Compound & Space group & Case & Method & Remark & Result & observed \\
\hline
La4N2O & R-3m & - & r2SCAN meta-GGA & - & formation energy from the elements -1.8 eV atom⁻¹ & - \\
MgSc$_{5}$Ni$_{4}$ (1 1 0) surface & P4/mmm, no. 123 & thickness t = 8.9 Å & r2SCAN+rVV10 & - & E$_{vac}$ − E$_{F}$ 3.5 eV & - \\
L10 CoPt & P4/mmm & Ag substituting for Co, 1 in 16 & DFT (PBEsol) & - & density of states N(E) averaged over approximately E$_{F}$ ± 0.4 eV 1.132 states/eV per atom; spin polarization around the Fermi energy -55.83 %; total spin moment per cell 34.1 μB; highest spin moment of any atom 1.922 μB & - \\
lithium aluminum telluride (1 1 0) surface & I-42d, no. 122 & thickness t = 6.7 Å & r2SCAN meta-GGA & - & theoretical lowest direct bandgap 2.242 eV & - \\
Ba2AuN & R-3m, No. 166 & - & WC & doubtful & hole effective mass m$_{h}$* harmonically averaged over directions 0.475 m_0 & - \\
Zn$_{3}$Ga$_{2}$Se$_{6}$ & R3, no. 146 & Li on the Zn site, sublattice concentration 1/9 & r2SCAN meta-GGA & - & energy of substitution 0.3 eV & - \\
Cd4ZnS4Se & Imm2 & (010) surface, 8.1 Å film & PET-OMAD-S (machine-learned potential) & - & specific surface energy 0.4 J m⁻² & - \\
U$_{2}$Rh$_{2}$In (1 0 0) surface & P4/mbm, no. 127 & thickness t = 11.3 Å & DFT-LDA & doubtful: it includes the strain energy of another functional's geometry & specific surface energy 1.9 J m⁻² & - \\
LiCaAs (0 0 1) surface & Pnma, no. 62 & thickness t = 7.8 Å & HISS & - & theoretical electronic band gap 1.4 eV & - \\
cubic perovskite BaOsO$_{3}$ & - & - & HSE06 hybrid DFT & - & density of states N(E) averaged over approximately E$_{F}$ ± 0.4 eV 0.158 states/eV per atom; spin polarization around the Fermi energy -98.87 %; highest spin moment of any atom 1.152 μB & - \\
In3Al2P3As2 & Imm2 & (100) surface, 8.2 Å film & MACE-MPA-0+D3(BJ) (machine-learned potential) & - & specific surface energy 0.8 J m⁻² & - \\
NiPdIr4Si4 & C2/m, No. 12 & - & DFT (PBEsol) & - & density of states N(E) averaged over approximately E$_{F}$ ± 0.4 eV 0.439 states/eV per atom; Voigt–Reuss–Hill shear modulus 53.65 GPa; VRH-averaged elastic modulus E 149.3 GPa; highest zone-center phonon frequency of the computed cell 431.0 cm⁻¹; energy relative to the composition-weighted average of NiIr$_{2}$Si$_{2}$ and PdIr$_{2}$Si$_{2}$ in their P-3m1 forms 6.141 meV per atom; Poisson's ratio ν$_{H}$ in the Hill approximation 0.392 & - \\
Sn$_{2}$GeSi (0 1 0) surface & Pm, no. 6 & H-passivated thin film, t = 10.6 Å & DFT (PBEsol) & - & conduction band minimum below the vacuum level 3.6 eV & - \\
uranium antimonide (1 1 0) surface & Pm-3m, no. 221 & thickness t = 13.0 Å & rVV10 & - & E$_{vac}$ − E$_{F}$ 4.0 eV & - \\
NiAl$_{2}$ (1 0 0) surface & Immm, no. 71 & thickness t = 7.8 Å & TM & - & E$_{vac}$ − E$_{F}$ 4.6 eV & - \\
V2CS & R-3m & Se substituting for S, 1 in 7 & DFT (PBEsol) & - & energy of substitution 0.8 eV & - \\
Mn$_{3}$Sn (0001) surface & P6$_{3}$/mmc, no. 194 & thickness t = 6.4 Å & r2SCAN meta-GGA & - & density of states N(E) averaged over approximately E$_{F}$ ± 0.2 eV 0.913 states/eV per atom; spin polarization around the Fermi energy -38.61 %; highest spin moment of any atom 3.446 μB & - \\
Föppl-structure lithium peroxide & - & - & mTASK & - & theoretical largest spacing between adjacent energy levels near the Fermi level 4.595 eV; theoretical electronic gap between occupied and empty levels 4.595 eV & optical gap = 3.0 eV (powder, 295 K, UV/Vis diffuse reflectance) \\
Al2InGaSe2S2 & Cm & - & HSE06+D3 & - & V/N 26 Å^3/atom & - \\
fluorite-type PtSn$_{2}$ & - & - & HSE06 hybrid DFT & - & theoretical electronic band gap 0.0 eV & - \\
NbNiAl$_{2}$ & P4/mmm, no. 123 & - & DFT (PBEsol) & - & lowest zone-centre optic mode frequency (negative when imaginary) 147.5 cm⁻¹ & - \\
Na$_{4}$SeS$_{3}$ & P3m1, no. 156 & - & DFT (PBEsol) & doubtful & static dielectric constant 8 & - \\
Pd$_{11}$In$_{5}$ & P2/m, no. 10 & neutral vacancy on the Pd sublattice (site 6 of 7), supercell of 32 atoms & HISS & - & density of states N(E) averaged over approximately E$_{F}$ ± 0.4 eV 0.206 states/eV per atom & - \\
TiRh$_{3}$ & Pm-3m, no. 221 & W on the Ti site, sublattice concentration 1/8 & MS0 & - & density of states N(E) averaged over approximately E$_{F}$ ± 0.4 eV 0.644 states/eV per atom & - \\
TaWSe3Te & P-6m2 & neutral Ta vacancy, 36-atom cell & DFT-LDA & - & density of states N(E) averaged over approximately E$_{F}$ ± 0.4 eV 0.356 states/eV per atom & - \\
Ti$_{2}$AgAl$_{3}$ (11-20) surface & P3m1, no. 156 & thickness t = 4.4 Å & r2SCAN meta-GGA & - & density of states N(E) averaged over approximately E$_{F}$ ± 0.2 eV 0.836 states/eV per atom & - \\
CoPd (11-20) surface & P-6m2, no. 187 & thickness t = 4.0 Å & r2SCAN meta-GGA & - & nearest-neighbor distance averaged over all atoms 2.425 angstrom; extent of the slab's atomic coordinates along the surface normal 2.748 angstrom; min. internuclear distance 2.252 angstrom & - \\
MgPtIn & I4mm, no. 107 & - & r2SCAN meta-GGA & - & V/N 18 Å^3/atom & - \\
Mg3Y3PtSi2 & P-62m & (10-10) surface, 18.6 Å film & HSE06 hybrid DFT & doubtful: it includes the strain energy of another functional's geometry & specific surface energy 1.4 J m⁻² & - \\
Mo2RuTe4 & P-1 & - & DFT (PBEsol) & - & formation energy from the elements -0.3 eV atom⁻¹ & - \\
CdHg3Se4 & Pmn21 & P substituting for Se (site 1 of 3), 1 in 16 & HSE06 hybrid DFT & doubtful & total spin moment per cell 0.250 μB; highest spin moment of any atom 0.043 μB & - \\
Mg$_{3}$Zr$_{2}$Ga$_{3}$ & Pmmm, no. 47 & neutral vacancy on the Zr sublattice, supercell of 32 atoms & BLYP & - & density of states N(E) averaged over approximately E$_{F}$ ± 0.4 eV 0.379 states/eV per atom & - \\